r2SCAN predicts that Ac₂BiO₃Br₃ [C2/m] has a density of 7.58 g/cm³, an energy above competing phases of -17 meV/atom and a cohesive energy of 5.06 eV/atom.
PBE predicts that Sr2YBiO6 [Fm-3m] has a net moment of 0.00 μB per atom.
r2SCAN predicts that InPO₄ [I4̄] has an energy of formation of -2.13 eV per atom.
r2SCAN+rVV10 gives Ta₂ICl [P6̄] a net moment of 0.00 μB per atom.
r2SCAN+rVV10 gives Cs₂CuVS₄ [Fddd] a mean electron mass of 3.00 electron masses.
PBE gives TbCu₄Au [F4̄3m] a volume of 15.2 Å³ per atom.
r2SCAN gives Co2VO6 [P42/mnm] a volume of 8.9 Å³ per atom.
PBE gives SiH₄ [I4̄3m] a calculated band gap of 6.93 eV.
r2SCAN+rVV10 predicts that (C₂H₃N)₂(Br₂) [C2/m] has a calculated band gap of 2.73 eV.
r2SCAN+rVV10 gives BaCuN [C2/c] an energy of formation of -0.52 eV per atom.
r2SCAN+rVV10 predicts that KBaAg₂Te₄ [P4mm] has an energy of formation of -0.87 eV per atom.
r2SCAN+U gives Mg₃V₂O₅ [R3m] a volume of 9.6 Å³ per atom.
r2SCAN gives Pd₅PtCu₂ [P4/nmm] (remark: the magnetic order is undecided) a net moment of 0.00 μB per atom.
As measured, LiF (Fm-3m) has a volume of 8.17 Å³/atom (diffraction) and a formation enthalpy of -616.9 kJ/mol, or -3.197 eV/atom (298 K, NIST-JANAF thermochemical tables). RPBE gives LiF [P4₂/mnm] (compare: structure) a volume in RPBE of 11.53 Å³ per atom and a formation energy in RPBE of -2.870 eV per atom.
PBE predicts that tetragonal double perovskite Cs₂AgAuCl₆ has an energy of formation of -1.14 eV per atom.
HSE06 predicts that La₃ZnAlS₇ [P6₃] has a calculated least direct gap of 3.49 eV, a density of 4.38 g/cm³ and an energy above competing phases of 19 meV/atom.
r2SCAN predicts that Lu₃FeO₆ [Cm] has a largest atomic moment of 3.63 μB, a magnetisation of 0.00 T and a lead of parallel spins over the best other order of -117.4 meV per magnetic atom.
r2SCAN gives Ti2TcCu [Fm-3m] a volume of 14.5 Å³ per atom.
r2SCAN predicts that Al2Cr2S5 [P-3m1] has an energy of formation of -1.07 eV per atom.
In experiments on NaBiW2O8 (alloy, I41/a), the band gap is 3.6 eV (10 K, optical transmission). HSE06 gives scheelite-type NaBiW₂O₈ [I4̄] a calculated least direct gap of 4.82 eV, a density of 7.53 g/cm³ and an energy above competing phases of 1 meV/atom.
r2SCAN+rVV10 gives Cs₂CdCrCl₆ [I4/mmm] a density of 3.93 g/cm³, an energy above competing phases of 7 meV/atom and a cohesive energy of 3.32 eV/atom.
r2SCAN+U predicts that MnFeF₄ [I4₁md] has a largest atomic moment of 4.22 μB, a magnetisation of 0.00 T and a lead of parallel spins over the best other order of -21 meV per magnetic atom.
In experiments on WOF4 (C2/m), the volume is 14.86 Å³/atom (diffraction). r2SCAN+U+rVV10 gives WOF₄ [P4/n] (spin polarisation off) a volume of 13.2 Å³ per atom.
r2SCAN predicts that Nb3SiC [Cmcm] has a net moment of 0.00 μB per atom.
r2SCAN gives EuHBr [P4/nmm] a volume of 20.8 Å³ per atom.
HSEsol predicts that ZrI₂Br [Amm2] has a net moment of 0.00 μB per atom.
r2SCAN gives NaCl-type HoSe a shear modulus of 36 GPa and a Young's modulus of 95 GPa.
r2SCAN gives RbCoMnS₃ [C222₁] a volume of 24.2 Å³ per atom.
r2SCAN gives CaAu₄Bi [F4̄3m] a bulk modulus of 101 GPa.
PBE predicts that TlNi4S4 [Cmmm] has a density of 5.11 g/cm³, an energy above competing phases of 50 meV/atom, a cohesive energy of 4.03 eV/atom and a states at Fermi level of 1.04 per eV per atom.
r2SCAN+rVV10 predicts that Fe₂ZnP₂ [P4̄m2] has a density of 5.00 g/cm³, an energy above competing phases of 200 meV/atom, a cohesive energy of 3.91 eV/atom and a states at Fermi level of 0.09 per eV per atom.
r2SCAN gives TiMnPd [P4/nmm] a calculated band gap of 0.00 eV.